First-principles data

- Ce3Co2Zn2 (C2/m): PBEsol V/N 19 Å^3/atom
- Ge2Bi2Te5 (No. 8), +0.8% biaxial strain parallel to (100): PBEsol V/N 32 Å^3/atom
- In3AlN4 (No. 38): r2SCAN V/N 15 Å^3/atom
- Ga4HgAs4S (No. 160), +2.4% biaxial strain parallel to (10-10): PBEsol V/N 24 Å^3/atom
- ZrTe2 (No. 186): r2SCAN+D3(BJ) V/N 31 Å^3/atom
- MoNb2Se4Te2 (No. 187): r2SCAN+rVV10 V/N 24 Å^3/atom
- C5H6N2O4 (P-1), +1% biaxial strain in the (010) plane: r2SCAN+D3(BJ)-ATM V/N 9 Å^3/atom [measured: unstrained C5H6N2O4 (P-1): volume 9.88 Å³/atom (293 K, diffraction)]
- InZn2Sb2 (No. 139), -2.4% biaxial strain parallel to (110): HSE06 V/N 25 Å^3/atom
- PdIrFe4Ge2 (No. 115): HSE03 (remark: doubtful: it relaxed to a cell whose proportions differ from the given one's by over 8%) V/N 13 Å^3/atom
- Pt3Pd2In (Fddd), -3% biaxial strain in the (001) plane: r2SCAN V/N 16 Å^3/atom
- Zn2HgMgTe4 (No. 42): PET-OMAD-S+D3(BJ) (machine-learned potential) V/N 30 Å^3/atom
- CdAu2GeS4 (No. 31): PBEsol V/N 22 Å^3/atom
- NiPtFeMn (No. 47), +0.75% biaxial strain parallel to (001): PBEsol V/N 12 Å^3/atom
- Pb2Ti2O5 (P4/mmm): vdW-DF3-opt2 V/N 14 Å^3/atom
- Sn3Se4Te2 (P3m1), at 3 GPa: rev-vdW-DF2 V/N 27 Å^3/atom
- SrTa2Sb2O11 (Cm): HSE06 V/N 15 Å^3/atom